{"compound": "Tl2Te", "space_group": "C2/c", "method": "r2SCAN0", "unit-cell parameter a [angstrom]": 16.030, "unit-cell edge length b [angstrom]": 9.102, "lattice constant c [angstrom]": 31.949, "β [deg]": 99.31}
{"compound": "P1 S4 Tl3", "space_group": "Pnma, orthorhombic", "expt.": "volume = 26.53 Å³/atom (diffraction)", "method": "revTPSS", "V/N [Å³/atom]": 27.0}
{"compound": "rubidium silver vanadium sulfide Rb₂AgVS₄", "space_group": "Fddd, orthorhombic", "expt.": "volume = 28.16 Å³/atom (diffraction)", "method": "r2SCAN+rVV10", "V/N [Å³/atom]": 27.4}
{"compound": "strontium cadmium antimonide SrCd₂Sb₂", "space_group": "P3̄m1, trigonal", "method": "MS2", "enthalpy of formation [eV/atom]": -0.49}
{"compound": "chalcopyrite-type ZnSiP₂", "expt.": "static permittivity = 11.52 (average over crystal directions)", "method": "DFT (LDA)", "low-frequency dielectric constant": 12.4}
{"compound": "Td-WTe₂", "method": "DFT-HSE06", "remark": "without LO-TO splitting", "highest optical phonon frequency at Γ [cm-1]": 250}
{"compound": "Ag1 Bi1 P2 S6", "space_group": "P1̄, triclinic", "expt.": "a = 6.383, b = 7.144, c = 9.537 Å (single crystal, 298 K, single-crystal X-ray diffraction, on the paper's own axes)", "method": "DFT-r2SCAN", "unit-cell edge length b [angstrom]": 7.343, "lattice constant c [angstrom]": 9.809, "interaxial angle alpha [deg]": 93.85, "β [deg]": 90.34, "γ [deg]": 96.10}
{"compound": "C14 HfMn₂", "space_group": "P6₃/mmc, hexagonal", "method": "rev-vdW-DF2", "magnetic moment [μB per atom]": 0.34}
{"compound": "rock-salt ZrC", "space_group": "Fm-3m", "expt.": "bulk modulus = 223 GPa (cubic, polycrystal, 293 K)", "method": "DFT-PBEsol", "bulk modulus K [GPa]": 237}
{"compound": "langasite-type Ca₃Ga₃TaSi₂O₁₄", "expt.": "a = 8.11, c = 4.983 Å (single crystal, single-crystal X-ray diffraction)", "method": "B3LYP", "unit-cell parameter a [angstrom]": 8.218, "lattice constant c [angstrom]": 5.006}
{"compound": "double hexagonal close-packed La", "expt.": "bulk modulus = 24.3 GPa (dhcp)", "method": "r2SCAN+D3", "bulk modulus K [GPa]": 23}
{"compound": "calcium copper oxide Ca₂CuO₃", "space_group": "Immm, orthorhombic", "expt.": "Debye temperature = 513 K (polycrystal, calorimetric, heat capacity fit)", "method": "SCAN", "P-wave velocity [km s⁻¹]": 7.20, "transverse sound velocity v_t [km s⁻¹]": 4.09, "T_D [K]": 574}
{"compound": "Br2 La1 S2 Sb1", "space_group": "P2₁/c, monoclinic", "method": "r2SCAN+rVV10", "enthalpy of formation [eV/atom]": -1.53}
{"compound": "Ba4 Cl2 Ge3 S9", "space_group": "P6₃, hexagonal", "expt.": "a = 9.82, c = 12.054 Å (hexagonal)", "method": "HSE06+D3", "unit-cell parameter a [angstrom]": 9.679, "lattice constant c [angstrom]": 11.922}
{"compound": "marcasite-type RuP₂", "method": "r2SCAN0", "enthalpy of formation [eV/atom]": -0.89}
{"compound": "marcasite-type FeSe2", "space_group": "Pnnm", "method": "DFT-PBEsol", "magnetic moment [μB per atom]": 0.00}
{"compound": "thallium tin sulfide Tl₂SnS₃", "space_group": "C2/m, monoclinic", "expt.": "band gap = 1.44 eV (monoclinic)", "method": "BEEF-vdW", "calculated lowest direct bandgap [eV]": 1.09}
{"compound": "Br9 Cs3 Sb2", "space_group": "P3̄m1, trigonal", "expt.": "a = 7.902, c = 9.712 Å (layered vacancy-ordered perovskite, 300 K, powder XRD)", "method": "r2SCAN0", "unit-cell parameter a [angstrom]": 7.974, "lattice constant c [angstrom]": 9.764}
{"compound": "ceria (CeO2)", "space_group": "Fm-3m", "expt.": "formation enthalpy = -1089 kJ/mol (298 K)", "method": "rev-vdW-DF2", "enthalpy of formation [eV/atom]": -3.60}
{"compound": "Ce-Ir compound CeIr₂", "space_group": "Fd3̄m, cubic", "method": "r2SCANh", "spin contribution to the Ce magnetic moment [μB]": 0.98}
{"compound": "lithium barium gallium selenide LiBa₄Ga₅Se₁₂", "space_group": "P4̄2₁c, tetragonal", "method": "DFT-r2SCAN", "calculated lowest direct bandgap [eV]": 2.38}
{"compound": "nickel phosphide Ni₂P", "space_group": "P6̄2m, hexagonal", "method": "r2SCAN-L", "magnetic moment [μB per atom]": 0.00}
{"compound": "Eu1 K1 P1 Se4", "space_group": "P2₁/m, monoclinic", "method": "optB88-vdW", "enthalpy of formation [eV/atom]": -1.02}
{"compound": "rock-salt EuSe", "space_group": "Fm-3m", "expt.": "ordered moment = 6.96 μB (NaCl type, for Eu, extrapolated to 0 K)", "method": "DFT-r2SCAN", "spin contribution to the Eu magnetic moment [μB]": 6.84}